{"compound": "Cs2GeP2", "space_group": "Ibam, no. 72", "system": "-1.2% (100) biaxial strain", "method": "r²SCAN+SOC", "volume per atom [Å³ per atom]": 34.1}
{"compound": "delafossite YCuO2", "space_group": "R-3m, no. 166", "method": "PET-OMAD-S (machine-learned potential)", "volume per atom [Å³ per atom]": 15.0}
{"compound": "SrMgAu2", "space_group": "P4/mmm, no. 123", "method": "AM05", "volume per atom [Å³ per atom]": 22.3}
{"compound": "B4P2NSb", "space_group": "P-4m2, no. 115", "method": "r²SCAN", "volume per atom [Å³ per atom]": 11.6}
{"compound": "InGa5Bi6", "space_group": "P3m1", "system": "-1% biaxial strain in the (0001) plane", "method": "PBEsol", "volume per atom [Å³ per atom]": 32.4}
{"compound": "Sn2STe", "space_group": "Cm, no. 8", "method": "HSE06", "volume per atom [Å³ per atom]": 29.3}
{"compound": "Ag2CuPS4", "space_group": "I-4", "method": "PET-OMAD-S (machine-learned potential)", "volume per atom [Å³ per atom]": 19.2}
{"compound": "GaAlBP3", "space_group": "P3m1", "system": "at 4 GPa", "method": "r²SCAN", "volume per atom [Å³ per atom]": 16.8}
{"compound": "stannite Cu2CdSnSe4", "space_group": "I-42m", "expt.": "volume = 24.26 Å³/atom (diffraction)", "method": "HSE06", "volume per atom [Å³ per atom]": 24.8}
{"compound": "AsPO2F6", "space_group": "P-1", "method": "PET-OMAD-S+D3(BJ) (machine-learned potential)", "volume per atom [Å³ per atom]": 13.5}
{"compound": "Ga5Al2SbAs6", "space_group": "R3m, no. 160", "method": "MACE-MPA-0 (machine-learned potential)", "volume per atom [Å³ per atom]": 24.3}
{"compound": "Cu4AlSn", "space_group": "F-43m, no. 216", "method": "PET-MAD-S 1.6 (machine-learned potential)", "volume per atom [Å³ per atom]": 13.9}
{"compound": "CsRbNa2ZrTiO6", "space_group": "Amm2, no. 38", "method": "PBE0-1/3+SOC", "volume per atom [Å³ per atom]": 16.3}
{"compound": "MgCu2SnTe3Se", "space_group": "Cm, no. 8", "method": "r²SCAN", "volume per atom [Å³ per atom]": 28.4}
{"compound": "KMgVO4 (potassium magnesium vanadate)", "space_group": "Cmcm, no. 63", "method": "r²SCAN", "volume per atom [Å³ per atom]": 13.3}
{"compound": "RbKLi2Te2", "space_group": "P4mm, no. 99", "method": "r²SCAN", "volume per atom [Å³ per atom]": 31.4}
{"compound": "InScCu2O2Te2", "space_group": "P4mm, no. 99", "system": "under an applied pressure of 10 GPa", "method": "PET-OMat-S (machine-learned potential)", "volume per atom [Å³ per atom]": 16.1}
{"compound": "V2Ni", "space_group": "C2/m", "method": "r²SCAN", "volume per atom [Å³ per atom]": 12.1}
{"compound": "CaGe4O9", "space_group": "C2, no. 5", "method": "MACE-MPA-0 (machine-learned potential)", "volume per atom [Å³ per atom]": 12.6}
{"compound": "AgAlS2 (silver aluminum sulfide)", "space_group": "P3m1, no. 156", "system": "-2.4% (11-20) biaxial strain", "expt.": "unstrained AgAlS2 (P3m1): volume = 18.14 Å³/atom (diffraction)", "method": "HSE06", "volume per atom [Å³ per atom]": 17.9}
{"compound": "Sb2O3 (antimony trioxide)", "space_group": "P21/c, no. 14", "system": "-3.6% (010) biaxial strain", "expt.": "unstrained Sb2O3 (Fd-3m): volume = 17.34 Å³/atom (diffraction)", "method": "PET-OMat-S+D3(BJ) (machine-learned potential)", "volume per atom [Å³ per atom]": 15.7}
{"compound": "ScInSe2", "space_group": "P63/mmc, no. 194", "method": "PBEsol", "volume per atom [Å³ per atom]": 24.1}
{"compound": "Ta3CrMo2", "space_group": "P4/mmm, no. 123", "method": "PBEsol", "volume per atom [Å³ per atom]": 15.7}
{"compound": "kesterite Cu2ZnGeTe4", "system": "uniaxial strain ε = -2% along [100]", "method": "r²SCAN", "volume per atom [Å³ per atom]": 27.0}